| Compound | Symmetry | System | Theory | Volume per atom [Å³/atom] | experiment |
|---|---|---|---|---|---|
| ω-Ta | P6/mmm, #191 | - | EAM (force field) | 17.4 | Ta (P-421m): volume = 18.44 Å³/atom (295 K, diffraction) |
| CuW | P4/nmm, #129 | - | PET-OMat-S (machine-learned potential) | 14.3 | - |
| SnSi2C3 | Cm, #8 | -0.75% biaxial strain in the (001) plane | DFT-PBE | 12.2 | - |
| trigonal K1.5Na0.5SeO4 | - | +1.5% uniaxial strain along [1-100] | DFT-PBEsol | 16.0 | unstrained K1.5Na0.5SeO4 (P-3m1): volume = 16.29 Å³/atom (diffraction) |
| PtIrGeSi | P21/m, #11 | -1.5% uniaxial strain along [010] | MACE-MPA-0 (machine-learned potential) | 15.5 | - |
| PbCa2Br6 | P-3m1, #164 | - | SevenNet-0 (machine-learned potential) | 31.9 | - |
| MgCaO2 | Imma, #74 | - | SevenNet-0 (machine-learned potential) | 12.0 | - |
| TaN | P-62m | -0.75% biaxial strain in the (10-10) plane | DFT-r2SCAN | 11.3 | unstrained TaN (P-62m): volume = 11.34 Å³/atom (diffraction) |
| VW3S8 | Imm2, #44 | - | DFT (LDA) | 16.6 | - |
| TaCs3O8 | I-42m, #121 | -1.5% biaxial strain in the (110) plane | PET-OMat-S (machine-learned potential) | 19.7 | - |
| MgZn7Te8 | Pm | - | SevenNet-l3i5 (machine-learned potential) | 30.3 | - |
| Si4CGe3 | Amm2, #38 | -0.8% uniaxial strain along [010] | PET-OMat-S (machine-learned potential) | 18.5 | - |
| Ti5NbC2N2 | C2, #5 | - | DFT-PBEsol | 11.5 | - |
| ordered Mg0.5Cd0.5Se | P3m1, #156 | - | SevenNet-l3i5 (machine-learned potential) | 28.5 | - |
| Mg2Pt | Fm-3m, #225 | - | PET-OMat-S (machine-learned potential) | 20.7 | - |
| rock-salt BaO | Fm-3m | at 4 GPa | DFT (LDA) | 19.5 | - |
| WMoSe4 | P-6m2 | - | PET-OMat-S+D3(BJ) (machine-learned potential) | 19.9 | - |
| ZrI4 | P2/c, #13 | at 6 GPa | PBE+D3(BJ) | 31.6 | - |
| spinel Ga2CuO4 | - | - | MACE-MPA-0 (machine-learned potential) | 10.7 | - |
| willemite-II Si3N4 | I-43d | - | PET-MAD-S 1.6+D3(BJ) (machine-learned potential) | 9.5 | Si3N4 (P63/m): volume = 10.40 Å³/atom (295 K, diffraction) |
| MnCl2 | C2/m | -2% biaxial strain in the (001) plane | DFT (LDA) | 20.0 | - |
| 2H-GaCuO2 | P63/mmc, #194 | - | WC | 10.9 | GaCuO2 (R-3m): volume = 11.32 Å³/atom (diffraction) |
| TaGe | P63/mmc, #194 | - | DFT-PBEsol | 21.5 | - |
| tetragonal perovskite TiBaO3 | - | +1% biaxial strain in the (001) plane | DFT-PBE | 13.5 | unstrained TiBaO3 (P4mm): volume = 12.85 Å³/atom (diffraction) |